DFT results

In₂Ga₂TeSe₂S [Cm, #8]
functional: DD-PBE0
computed band gap: 1.3 eV

TlGaSSe [C2/m, #12]
functional: rVV10
remark: without LO-TO splitting
highest zone-center phonon frequency: 282 cm⁻¹

Hf₂SiPTe₂ [P4̄m2, #115]
functional: rev-vdW-DF2
elastic constant C33: 51.08 GPa
elastic constant C44: 25.24 GPa
Poisson's ratio (Hill average): 0.216

AlGeSb [P3̄m1, #164]
functional: hybrid DFT (HSE06)
remark: without LO-TO splitting
highest zone-center phonon frequency: 388 cm⁻¹

Ti₃Co₆Ni₂Pt [C2/m, #12]
functional: PBEsol+DMFT
largest lasting moment of a d shell in the paramagnet: 0.428 μB
largest instantaneous moment of a d shell: 1.611 μB
mass enhancement of the quasiparticles: 1.718

CaZnSSe [Pmm2, #25]
functional: DFT-PBEsol
static dielectric constant: 9

beta-SeO₂, +0.8% biaxial strain parallel to (001)
functional: GW (G0W0@r2SCAN)
computed band gap: 5.6 eV

Li₂Ga [Cmcm, #63], uniaxial [010] strain of +2%, laterally clamped
functional: DFT (r2SCAN)
density of states within about 0.2 eV of the Fermi level: 0.218 states/eV per atom
energy relative to the unstrained cell: 1.172 meV/atom
uniaxial stress, positive in tension: 1.092 GPa

L12 CrPd₃ [Pm3̄m, #221]
functional: DFT-PBEsol
computed band gap: 0.0 eV

SrTeO₄ [R3̄m, #166]
functional: PBEsol+U
mean electron effective mass: 0.45 electron masses

Ru₂Ni₃ [C2/m, #12]
functional: rVV10
net magnetic moment: 0.2 μB per atom

Zn₂Sn₂GeO₈ [C2, #5]
functional: DFT (r2SCAN)
mean electron effective mass: 0.26 electron masses

MnCo2AuN [P4/mmm], on the lattice of MnCo2CuN
functional: hybrid DFT (HSE06)
computed band gap: 0.0 eV

Li₂AlInSe₄ [I4̄, #82]
functional: r2SCAN+D4
static dielectric constant: 8

CaNiCuSi2 [I-4m2]
functional: DFT-PBEsol
formation energy: -0.6 eV per atom

rhombohedral Bi2Se3 [R-3m]
functional: PET-OMAD-S+D3(BJ) (machine-learned potential)
volume: 27 Å³ per atom
experiment: volume = 28.38 Å³/atom (diffraction)